{"formula": "ordered Ga₀.₅Al₀.₅P₀.₇₅Sb₀.₂₅", "sg": "No. 5", "xc": "HSE06", "atomic volume [Å³/atom]": 22.4}
{"formula": "CdO", "sg": "Fm-3m", "xc": "r2SCAN+D3(BJ)", "atomic volume [Å³/atom]": 12.9, "measured": "volume = 12.95 Å³/atom (diffraction)"}
{"formula": "Lu₂AgO₂", "sg": "No. 139", "xc": "HSE06", "atomic volume [Å³/atom]": 17.3}
{"formula": "Na₃TaSe₃S", "sg": "No. 8", "xc": "PBEsol", "atomic volume [Å³/atom]": 30.7}
{"formula": "BaAg₂SiTe₃Se", "sg": "No. 8", "xc": "HSE06", "atomic volume [Å³/atom]": 31.1}
{"formula": "CO2", "sg": "Pa-3", "case": "at 4 GPa", "xc": "PET-OMAD-S+D3(BJ) (machine-learned potential)", "atomic volume [Å³/atom]": 11.4, "measured": "CO2 (Pa-3) at ambient pressure: volume = 14.82 Å³/atom (150 K, diffraction)"}
{"formula": "Sn2GeC5", "sg": "Pm", "xc": "r2SCAN", "atomic volume [Å³/atom]": 15.6}
{"formula": "calcite-type SrCO₃", "xc": "r2SCAN", "atomic volume [Å³/atom]": 14.5, "measured": "SrCO3 (Pnma): volume = 12.95 Å³/atom (diffraction)"}
{"formula": "ScAlCO", "sg": "No. 186", "case": "+1.6% uniaxial strain along [1-100]", "xc": "PBEsol", "atomic volume [Å³/atom]": 11.6, "measured": "unstrained ScAlCO (R-3m): volume = 11.55 Å³/atom (293 K, diffraction)"}
{"formula": "Ba2IrZnO6", "sg": "Fm-3m", "case": "at 3 GPa", "xc": "HSE06", "remark": "not the ground state", "atomic volume [Å³/atom]": 13.0}
{"formula": "ordered Mg₀.₅Zn₀.₅Se₀.₅S₀.₅", "sg": "No. 1", "xc": "PBEsol", "atomic volume [Å³/atom]": 21.9}
{"formula": "LiNbIrTl", "sg": "No. 216", "xc": "BEEF-vdW", "atomic volume [Å³/atom]": 16.7}
{"formula": "ordered ZnYCuAs₁.₅P₀.₅", "sg": "No. 8", "xc": "PET-OMAD-S (machine-learned potential)", "atomic volume [Å³/atom]": 18.5}
{"formula": "NOClF₄", "sg": "No. 108", "case": "at 4.5 GPa", "xc": "r2SCAN+D3(BJ)-ATM", "atomic volume [Å³/atom]": 12.2}
{"formula": "Ba₂SrPd₆Sn₃", "sg": "No. 12", "xc": "HSE06", "atomic volume [Å³/atom]": 25.4}
{"formula": "TiTaGaC", "sg": "No. 164", "xc": "MACE-MPA-0 (machine-learned potential)", "atomic volume [Å³/atom]": 14.1}
{"formula": "Mo₂Si", "sg": "No. 140", "xc": "r2SCAN+D3(BJ)+SOC", "atomic volume [Å³/atom]": 14.2}
{"formula": "inverse Heusler Mn₂RuSn", "xc": "PBEsol", "remark": "doubtful: the cells may be in different spin or electronic states, so their differences needn't come from the stated change", "atomic volume [Å³/atom]": 14.5}
{"formula": "CaHg₂", "sg": "No. 12", "xc": "r2SCAN-L", "remark": "doubtful", "atomic volume [Å³/atom]": 25.8}
{"formula": "ZrO₂", "sg": "No. 166", "xc": "HSE06+D3(BJ)", "atomic volume [Å³/atom]": 12.1, "measured": "ZrO2 (P21/c): volume = 11.73 Å³/atom (298 K, diffraction)"}
{"formula": "La₄Lu₂O₉", "sg": "No. 164", "xc": "PBEsol", "atomic volume [Å³/atom]": 14.8}
{"formula": "ordered In₀.₂₅Ga₀.₂₅Al₀.₅N", "sg": "No. 111", "case": "at 5 GPa", "xc": "PBEsol", "atomic volume [Å³/atom]": 11.5}
{"formula": "InGa3N4", "sg": "Cm", "xc": "r2SCAN", "atomic volume [Å³/atom]": 12.4}
{"formula": "Li₂CdTiO₄", "sg": "No. 82", "xc": "MS-PBEl", "atomic volume [Å³/atom]": 12.6}
{"formula": "SnIn2GeN4", "sg": "I-42m", "xc": "SevenNet-l3i5 (machine-learned potential)", "atomic volume [Å³/atom]": 15.5}
{"formula": "Ti₂TaGe₂Si₄", "sg": "No. 21", "xc": "MACE-MPA-0 (machine-learned potential)", "atomic volume [Å³/atom]": 14.7}
{"formula": "Hf₃Nb₅Ru₄", "sg": "No. 139", "xc": "HISS", "atomic volume [Å³/atom]": 17.2}
{"formula": "Sc₃AlO₆", "sg": "No. 164", "xc": "r2SCAN", "atomic volume [Å³/atom]": 11.7}
{"formula": "ordered MgS₀.₅Se₀.₅", "sg": "No. 115", "case": "-2.4% uniaxial strain along [001]", "xc": "r2SCAN", "atomic volume [Å³/atom]": 24.2}
{"formula": "MgSc₂ZrO", "sg": "No. 123", "xc": "PBEsol", "atomic volume [Å³/atom]": 17.5}
{"formula": "BaTe", "sg": "No. 194", "case": "at 1.5 GPa", "xc": "LDA", "atomic volume [Å³/atom]": 39.6, "measured": "BaTe (Fm-3m) at ambient pressure: volume = 42.62 Å³/atom (diffraction)"}
{"formula": "ordered ZnS₀.₇₅Te₀.₂₅", "sg": "No. 115", "xc": "PBEsol", "atomic volume [Å³/atom]": 21.2}